Computed values

TlInBi₂ in P4/mmm by DFT (PBEsol) -> formation energy from the elements 0.02 eV atom⁻¹
PdTaNbSe₆ in Cm, (001)-plane biaxial strain: +1.5% by rVV10 -> density of states within about 0.2 eV of the Fermi energy 0.165 states/eV per atom, strain energy 3.115 meV/atom, average in-plane stress (tensile positive) 1.385 GPa
AuCoAs in P6̄2m, under 2.5 GPa by DFT (PBEsol) -> density of states within about 0.2 eV of the Fermi energy 0.964 states/eV per atom, spin polarization near the Fermi level -56.80 %, largest atomic spin magnetic moment 0.856 μB
GaAl3N4 in P-43m, -1% biaxial strain in the (001) plane by DFT (PBEsol) -> density ρ 4.049 g/cm³, mean nearest-neighbour (NN) spacing 1.896 angstrom, shortest Al–neighbor distance in the first coordination shell 1.889 angstrom, largest Al–ligand distance in the first coordination shell 1.889 angstrom, εzz (z normal to the (001) plane) 1.073 %
HfFeGe in P6̄2m, (101̄0)-plane biaxial strain: -3% by PET-MAD-S 1.6 (machine-learned potential) -> strain energy 26.89 meV/atom, average in-plane stress (tensile positive) -9.997 GPa
Ruddlesden-Popper Ba₃Zr₂S₇ in I4/mmm by MACE-MPA-0 (machine-learned potential) -> cell volume per atom 27.1 Å^3/atom [experiment: volume = 26.55 Å³/atom (295 K, diffraction)]
ZrTaMn in Imma, (010)-plane biaxial strain: -3% by DFT (PBEsol) -> density of states within about 0.2 eV of the Fermi energy 0.782 states/eV per atom
AgAuCl2 in R-3m by PET-MAD-S 1.6 (machine-learned potential) -> cell volume per atom 21.2 Å^3/atom
LiMg6CrO8 in P4/mmm by mBJ (remark: doubtful) -> hole eff. mass (directional harmonic avg.) 1.742 m0
AgCuO in Cmme, under 2.5 GPa by GW (G₀W₀@PBE) (remark: doubtful: the gap is so narrow that the bands may be crossed or inverted) -> calculated band-gap energy 0.14 eV
InGaSb2 in P3m1 by SCAN -> formation energy from the elements -0.13 eV atom⁻¹
GeSi₂N₄ in I4̄2d by HSE06@PBE -> calculated band-gap energy 4.58 eV
CaC2-III in C2/m by HSE06@PBE -> calculated band-gap energy 3.60 eV
CsFeMo₂O₈ in P3̄m1 by SCAN -> cell volume per atom 18.6 Å^3/atom
Heusler Co2MnSi in Fm-3m, +2.25% shear strain between [110] and [001] by DFT (PBEsol) -> density of states within about 0.2 eV of the Fermi energy 0.300 states/eV per atom, Fermi-surface average of vF 5.181 10⁵ m/s, spin polarization near the Fermi level 96.89 %, largest atomic spin magnetic moment 2.932 μB, strain energy 2.694 meV/atom, shear stress τ 3.591 GPa [experiment: unstrained Co2MnSi (L21, Fm-3m): ordered moment = 3.6 μB (for Mn)]
RuAl₂ in I4/mmm by DFT (PBE) -> cell volume per atom 14.1 Å^3/atom
Pb₂ZrTiO₆ in Pmm2, (010)-plane biaxial strain: +1% by LDA+U -> strain energy 2.037 meV/atom, average in-plane stress (tensile positive) 2.403 GPa
CaFeF4 in I4/mcm, -1.2% biaxial strain in the (001) plane by DFT (PBEsol) (remark: doubtful: the gap is so narrow that the bands may be crossed or inverted) -> calculated band-gap energy 0.06 eV
TaNbC₂ in P4/mmm by DFT (PBE) -> C13 129.4 GPa, C33 683.5 GPa, C44 172.4 GPa
TaCrN2 in P4/mmm by PET-OMat-S (machine-learned potential) -> formation energy from the elements -0.74 eV atom⁻¹
rutile MgF₂ in P4₂/mnm, (001)-plane biaxial strain: -0.5% by DFT (PBEsol) -> lattice parameter a 4.602 angstrom, c 3.065 angstrom, density ρ 3.187 g/cm³, mean nearest-neighbour (NN) spacing 1.974 angstrom, shortest F–neighbor distance in the first coordination shell 1.974 angstrom, largest F–ligand distance in the first coordination shell 1.997 angstrom [experiment: unstrained MgF2 (sellaite, P42/mnm): density = 3.18 g/cm³; unstrained MgF2 (tP6, P42/mnm): a = 4.62 Å]
In₆PAs₄Sb in Pm, (001)-plane biaxial strain: -1% by DFT (PBE) -> calculated band-gap energy 0.00 eV
Sb₂Te₃ in R3̄m, +1.5% strain applied along the [112̄0] axis by DFT-LDA -> lowest optical phonon frequency at Γ (imaginary shown as negative) 52.52 cm^-1
WCu in Pm-3m by DFT-LDA -> density of states within about 0.2 eV of the Fermi energy 1.138 states/eV per atom, Fermi-surface average of vF 3.935 10⁵ m/s
CdZnS2 in P3m1 by DFT (PBEsol) -> density ρ 4.579 g/cm³, mean nearest-neighbour (NN) spacing 2.373 angstrom, lattice parameter a 3.938 angstrom, c 6.532 angstrom, S-site bond length averaged over the 4 nearest neighbours 2.428 angstrom
Ti2TaNbN4 in R3m, +1.6% biaxial strain in the (0001) plane, other dimensions held by DFT (r2SCAN) -> density of states within about 0.2 eV of the Fermi energy 0.438 states/eV per atom, strain energy 10.13 meV/atom, average in-plane stress (tensile positive) 10.07 GPa
Ga₂InN₃ in I4/mmm by PET-OMat-S (machine-learned potential) (remark: without LO-TO splitting) -> ω_max(Γ) 597 cm^-1
Ni2AgAl2 in R-3m by PET-OMat-S (machine-learned potential) -> K0 123 GPa
HfSnO₄ in P2/c, (010)-plane biaxial strain: -3.6% by DFT (PBE) (remark: doubtful) -> hole eff. mass (directional harmonic avg.) 3.106 m0
Ba₂TiZrO₆ in P4/mmm by PET-OMAD-S (machine-learned potential) -> cell volume per atom 13.6 Å^3/atom
SrPbSnTiO₆ in I4̄ by DFT (PBEsol) -> conduction-band effective mass 0.56 m0
LaYO₃ in P3m1, (101̄0)-plane biaxial strain: -1.5% by DFT (PBEsol) -> c 5.823 angstrom, density ρ 6.328 g/cm³, mean nearest-neighbour (NN) spacing 2.296 angstrom, shortest O–neighbor distance in the first coordination shell 2.189 angstrom, largest O–ligand distance in the first coordination shell 3.105 angstrom, εzz (z normal to the (101̄0) plane) 2.035 %